Simulation summary

Crystal & Symmetry & Case & Functional & Remark & Result & measured \\
\hline
rutile hafnium oxide & - & (100) surface plane, t$_{film}$ = 12.1 Å & PBE & - & surface energy per unit area 1.23 J m⁻² & - \\
wurtzite CdTe & P63mc & (10-10) surface, 16.2 Å film & PBE+D3 & - & E$_{vac}$ − E$_{VBM}$ 5.29 eV & CdTe (F-43m): ionisation energy = 5.78 eV \\
zirconium silicon sulfide & P4/nmm & - & RPBE & - & volume 17.5 A^3/atom & volume = 16.86 Å³/atom (diffraction) \\
ordered Sn$_{1.5}$Ge$_{1.5}$N$_4$ & R-3m & neutral germanium vacancy defect ($\mathrm{v_{Ge}}$) (6-fold site), 28-site supercell & mBJ & - & computed highest occupied to lowest unoccupied eigenvalue gap 0.000 eV & - \\
Hf1 S4 Si4 Zr3 & I4mm & chlorine atom occupying a sulfur lattice site ($\mathrm{Cl_{S}}$) (next to 5 Zr), site fraction 1/8 & r²SCAN & - & unit-cell edge length a 5.020 Å; lattice parameter c 16.23 Å; average distance from the dopant site to its 5 nearest neighbors 2.763 Å; volume change per atom 0.440 % & - \\
Cu1 O2 Sn1 & Cm & 2D sheet, layer number N = 1 & MACE-MPA-0 (machine-learned potential) & doubtful: it includes the strain energy of another functional's geometry & formation enthalpy -0.91 eV per atom & - \\
GaAl3N4 & P3m1 & (11-20) surface, 6.3 Å film & HSE06@PBE & - & computed minimum direct band gap 3.784 eV & Al0.75Ga0.25N (alloy, wurtzite, P63mc): band gap = 5.25 eV (film, 300 K, deep-UV photoluminescence) \\
SiC & Imm2 & neutral C vacancy, under -3% of biaxial strain in the (110) plane, 32-atom cell, C-rich & WC & doubtful: it includes the strain energy of another functional's geometry & defect formation energy 4.04 eV & - \\
Na2 Pb7 & P-3m1 & - & PET-OMAD-S (machine-learned potential) & doubtful: it relaxed to a cell whose proportions differ from the given one's by over 8% & volume 33.4 A^3/atom & - \\
rock-salt tin monophosphide & Fm-3m & neutral tin vacancy defect ($\mathrm{v_{Sn}}$), supercell size: 32 atoms, chemical potential limit: P-rich & revPBE & doubtful: it includes the strain energy of another functional's geometry & defect formation energy 1.27 eV & - \\
O2 Pt1 Zn1 & P4/nmm & 2D sheet, layer number N = 1 & PBE & - & electron band mass 0.16 mₑ & - \\
P2 Se3 Y4 & P-6m2 & - & PBEsol & - & bulk modulus 62 GPa & - \\
Cu2 Pt1 & Immm & - & RPBE & - & density of states within about 0.2 eV of the Fermi energy 0.412 states/eV per atom; Fermi velocity averaged over the Fermi surface 6.443 10⁵ m/s & - \\
Ge2 Pb1 Si1 & P1 & neutral lead vacancy defect ($\mathrm{v_{Pb}}$) (site 2 of 2), 32-site supercell & PBE & doubtful: it relaxed to a cell whose proportions differ from the given one's by over 8% & density of states within about 0.4 eV of the Fermi energy 0.303 states/eV per atom & - \\
ordered Na$_{0.5}$K$_{0.5}$Cl & R-3m & (11-20) surface plane, t$_{film}$ = 6.4 Å & revPBE & - & E$_{vac}$ − E$_{VBM}$ 5.63 eV & - \\
In2 N4 Sc1 Y1 & R-3m & carbon atom occupying a nitrogen lattice site ($\mathrm{C_{N}}$) (next to 3 In and 3 Sc), site fraction 1/16 & r²SCAN & doubtful: it includes the strain energy of another functional's geometry & substitutional energy 3.49 eV & - \\
HfZrO4 & P-4m2 & La substituting for Hf, 1 in 4 & PBE & - & net spin magnetic moment per cell 0.999 μ_B; largest local magnetic moment (spin contribution) 0.086 μ_B & - \\
C54-titanium disilicide & - & (001) surface plane, t$_{film}$ = 8.5 Å & PW91 & doubtful: it includes the strain energy of another functional's geometry & surface energy per unit area 1.81 J m⁻² & - \\
ordered Hf$_{0.5}$Ti$_{0.5}$Si$_2$ & P-1 & neutral oxygen at an interstitial site ($\mathrm{O_{i}}$), 36-atom supercell, elemental reference states & MACE-MPA-0 (machine-learned potential) & - & defect formation energy -1.36 eV & - \\
In2SeS & Pmn21 & - & PBE & - & m$_h$* (harmonic average over directions) 0.660 mₑ; arithmetic mean of the Voigt and Reuss shear moduli 14.23 GPa; aggregate Young's modulus Y (VRH) 33.63 GPa; Poisson's ratio from the Hill-averaged bulk and shear moduli 0.181; polycrystalline longitudinal sound velocity 2.674 km/s & - \\
ordered Zr$_{0.75}$Hf$_{0.25}$Se$_2$ & Pmm2 & 2D sheet, layer number N = 1 & PBE+D3(BJ) & - & avg. NN distance r$_{NN}$ 2.596 Å; thickness between the outermost atoms 6.043 Å; unit-cell edge length a 3.750 Å; b lattice parameter 10.63 Å & - \\
HfTiO4 & P2/c & (001) surface, 5.1 Å film & PBEsol0 & - & E$_{vac}$ − E$_{VBM}$ 8.29 eV & - \\
Hf1 N4 O4 W2 Zr1 & P1 & - & GW (G0W0@PBEsol) & - & computed band gap E$_g$ 1.45 eV & - \\
cobalt & - & thin (111)-oriented layer, ca. 8 Å thick & revPBE & - & computed band gap E$_g$ 0.00 eV & - \\
C1 Ge2 Si3 & P3m1 & (11-20) surface plane, t$_{film}$ = 9.1 Å & PBE & - & vacuum work function 4.48 eV & - \\
B4 Mo1 V1 & Pmmm & - & r²SCAN & - & density of states within about 0.4 eV of the Fermi energy 0.410 states/eV per atom & - \\
layered lithium cobalt oxide & - & - & PBE0 & - & computed maximum bandgap in the neighbourhood of the Fermi energy 5.099 eV; computed highest occupied to lowest unoccupied eigenvalue gap 5.099 eV & - \\
AlBAsSb & R3m & (11-20) surface, 5.8 Å film & WC & doubtful: it includes the strain energy of another functional's geometry & surface energy per unit area 0.23 J m⁻² & - \\
Cd2HgSeTe2 & Imm2 & - & Stillinger-Weber (force field) & - & volume 31.8 A^3/atom & - \\
FeB-type hafnium monosilicide & - & (001) surface plane, t$_{film}$ = 7.8 Å & WC & doubtful: it includes the strain energy of another functional's geometry & surface energy per unit area 2.59 J m⁻² & - \\
magnesium titanate & - & thin (0001)-oriented layer, ca. 9 Å thick, outermost magnesium exchanged for strontium & PBEsol & - & E$_{vac}$ − E$_{CBM}$ 0.67 eV & - \\
B2 N1 P1 & Cm & silicon atom occupying a nitrogen lattice site ($\mathrm{Si_{N}}$) (site 1 of 3), site fraction 1/8 & MACE-MPA-0 (machine-learned potential) & - & substitutional energy 1.73 eV & - \\